When lithium metastannate in No. 65 is calculated with TM, the volume per atom is 10.4 Å3/atom.
When silicon(IV) oxide in No. 82 is calculated with rigid-ion Morse (force field) (remark: doubtful), the volume per atom is 17.6 Å3/atom. Measurements on SiO2 (P3221) find a volume of 12.54 Å³/atom (diffraction).
We ran HSE on CdZn$_2$Pd$_3$Mg$_3$Ba$_3$ in No. 8 and found that its volume per atom is 27.6 Å3/atom.
We ran GGA-PBEsol on AuRbCsF$_6$ in No. 8 (+1% biaxial strain parallel to (010)) and found that its volume per atom is 18.3 Å3/atom.
When Zn$_4$RuMn in No. 123 is calculated with HSE (remark: doubtful: the cell isn't fully relaxed), the volume per atom is 14.6 Å3/atom.
We ran vdW-DF2 on CsIS3 in R3m and found that its volume per atom is 36.0 Å3/atom.
When γ′-Co$_3$Ti (-3.6% biaxial strain parallel to (111)) is calculated with GGA-PBEsol, the volume per atom is 10.5 Å3/atom. In experiments on unstrained Co3Ti (Pm-3m), the volume is 11.38 Å³/atom (diffraction).
We ran r²SCAN on Al$_2$Ga$_3$P$_2$Sb$_3$ in No. 160 and found that its volume per atom is 25.3 Å3/atom.